monoclinic W4MoC5 (space group Cm), uniaxial strain ∥ [010]: -3% by r²SCAN → unit-cell edge length a 7.642 Å, b 2.829 Å, c-axis lattice parameter 9.944 Å, theoretical density 14.42 g/cc, mean nearest-neighbor separation 2.183 Å, shortest W–neighbor distance in the first coordination shell 2.182 Å
orthorhombic Pb2HfTiO6 (space group Pmm2), (001) biaxial strain, ε = -0.5% by PBEsol → unit-cell edge length a 3.993 Å, b 7.891 Å, c-axis lattice parameter 4.244 Å, theoretical density 9.149 g/cc, mean nearest-neighbor separation 2.033 Å, shortest O–neighbor distance in the first coordination shell 1.761 Å
monoclinic Au5Cu3Sn8 (space group P2/m), uniaxial strain ∥ [001]: -1% by PBEsol → unit-cell edge length a 7.485 Å, b 4.224 Å, c-axis lattice parameter 10.52 Å, theoretical density 10.61 g/cc, mean nearest-neighbor separation 2.671 Å, shortest Au–neighbor distance in the first coordination shell 2.532 Å
orthorhombic HfWO4 (space group Cmmm) by r²SCAN → unit-cell edge length a 6.767 Å, b 6.928 Å, c-axis lattice parameter 3.058 Å, theoretical density 9.876 g/cc, mean nearest-neighbor separation 2.027 Å, shortest W–neighbor distance in the first coordination shell 1.998 Å
hexagonal NbW3Se8 (space group P-6m2) by r2SCAN+rVV10 → unit-cell edge length a 3.339 Å, c-axis lattice parameter 26.13 Å, theoretical density 8.399 g/cc, mean nearest-neighbor separation 2.547 Å, shortest Se–neighbor distance in the first coordination shell 2.538 Å, maximum first-shell Se–neighbour separation r_max 2.574 Å
orthorhombic AuBiV2O6 (space group Pmm2) by PBEsol → unit-cell edge length a 3.442 Å, b 7.446 Å, c-axis lattice parameter 5.022 Å, theoretical density 7.792 g/cc, mean nearest-neighbor separation 1.918 Å
Hf2Ti2S4TeSe3, 2D form, uniaxial strain of +1.5% parallel to the shortest primitive vector by r²SCAN → unit-cell edge length a 7.372 Å, b 12.53 Å, mean nearest-neighbor separation 2.507 Å, thickness d from the bottommost to the topmost atom 3.375 Å, shortest Ti–neighbor distance in the first coordination shell 2.418 Å, maximum first-shell Ti–neighbour separation r_max 2.761 Å
Cs2PtI6 (space group Fm-3m) by r²SCAN → unit-cell edge length a 11.57 Å, theoretical density 5.245 g/cc, mean nearest-neighbor separation 3.010 Å, shortest Cs–neighbor distance in the first coordination shell 4.094 Å, maximum first-shell Cs–neighbour separation r_max 4.094 Å; vs experiment: a = 11.158 Å (diffraction)
monoclinic PbZn3Se2Te2 (space group Cm) by PBEsol → unit-cell edge length a 15.49 Å, b 4.170 Å, c-axis lattice parameter 7.233 Å, theoretical density 6.130 g/cc, mean nearest-neighbor separation 2.556 Å, β (conventional cell) 108.8 °
orthorhombic Lu2Ni3B2C4 (space group Cmmm) by PBE → unit-cell edge length a 7.401 Å, b 8.019 Å, c-axis lattice parameter 3.516 Å
Zr2Ti2VN5 (space group R-3m), +0.8% biaxial strain in the (0001) plane by PBEsol → unit-cell edge length a 3.086 Å, c-axis lattice parameter 37.16 Å, theoretical density 6.486 g/cc, mean nearest-neighbor separation 2.155 Å, shortest V–neighbor distance in the first coordination shell 2.105 Å, maximum first-shell V–neighbour separation r_max 2.105 Å
orthorhombic NbTa5IrPt (space group Pmm2) by r²SCAN → unit-cell edge length a 5.166 Å, b 5.166 Å, c-axis lattice parameter 5.137 Å, theoretical density 16.78 g/cc, mean nearest-neighbor separation 2.642 Å, shortest Ta–neighbor distance in the first coordination shell 2.556 Å
orthorhombic SiPbN2F2 (space group Cmmm) by PBE+D3(BJ) (remark: doubtful) → unit-cell edge length a 6.388 Å, b 7.606 Å, mean bond length between the Pb site and its 6 nearest neighbours 2.329 Å
trigonal InGaPAs (space group P3m1), (0001) biaxial strain, ε = -1.2% by PBEsol → unit-cell edge length a 4.008 Å, c-axis lattice parameter 6.782 Å, theoretical density 5.113 g/cc, mean nearest-neighbor separation 2.459 Å, shortest As–neighbor distance in the first coordination shell 2.446 Å, maximum first-shell As–neighbour separation r_max 2.551 Å
Li3Mn2CoO6 (space group P1) by PBE+U → unit-cell edge length a 5.079 Å, b 5.097 Å, c-axis lattice parameter 5.205 Å
FeNiB2 (space group Imma), +1.5% biaxial strain in the (001) plane by PBEsol → unit-cell edge length a 2.949 Å, b 2.987 Å, c-axis lattice parameter 14.36 Å, theoretical density 7.152 g/cc, mean nearest-neighbor separation 1.929 Å, shortest B–neighbor distance in the first coordination shell 1.792 Å
orthorhombic TiCoNi2Al2 (space group Amm2), uniaxial strain ∥ [010]: -0.8% by r²SCAN → unit-cell edge length a 4.054 Å, b 4.017 Å, c-axis lattice parameter 9.064 Å, theoretical density 6.259 g/cc, mean nearest-neighbor separation 2.416 Å, shortest Ti–neighbor distance in the first coordination shell 2.443 Å
NbCr2Si6 (space group C222), +1% biaxial strain in the (001) plane by PBE → unit-cell edge length a 4.655 Å, b 7.962 Å, c-axis lattice parameter 6.398 Å, theoretical density 5.118 g/cc, mean nearest-neighbor separation 2.483 Å, shortest Cr–neighbor distance in the first coordination shell 2.451 Å
K6Si2O7 (space group P21/c) by r²SCAN → unit-cell edge length a 6.442 Å, b 8.878 Å, c-axis lattice parameter 10.87 Å, theoretical density 2.624 g/cc, mean nearest-neighbor separation 2.059 Å, β (conventional cell) 124.9 °
Pb2SSe, 2D form by PBEsol → unit-cell edge length a 4.249 Å, b 4.256 Å, mean nearest-neighbor separation 2.721 Å, thickness d from the bottommost to the topmost atom 2.773 Å, shortest Se–neighbor distance in the first coordination shell 2.774 Å, maximum first-shell Se–neighbour separation r_max 3.022 Å
tetragonal InGaScN3 (space group I4mm) by PBE → unit-cell edge length a 3.107 Å, c-axis lattice parameter 15.00 Å, theoretical density 6.227 g/cc, mean nearest-neighbor separation 2.121 Å
orthorhombic MgPbO2 (space group Amm2), (010) biaxial strain, ε = -1% by PBEsol → unit-cell edge length a 3.043 Å, b 3.070 Å, c-axis lattice parameter 11.90 Å, theoretical density 7.875 g/cc, mean nearest-neighbor separation 2.140 Å, shortest O–neighbor distance in the first coordination shell 1.999 Å
yellow thallium(I) iodide by rev-vdW-DF2 → unit-cell edge length a 4.595 Å, b 12.94 Å, c-axis lattice parameter 5.244 Å, theoretical density 7.061 g/cc, mean nearest-neighbor separation 3.341 Å; vs experiment: a = 4.582, b = 12.92, c = 5.251 Å (diffraction, on the paper's own axes), density = 7.1 g/cm³ (298 K)
tetragonal SnAl2HfO6 (space group P4/mmm), at 6 GPa by PBE → unit-cell edge length a 3.675 Å, c-axis lattice parameter 7.434 Å, theoretical density 7.396 g/cc, mean nearest-neighbor separation 1.981 Å, shortest Al–neighbor distance in the first coordination shell 1.826 Å, maximum first-shell Al–neighbour separation r_max 1.891 Å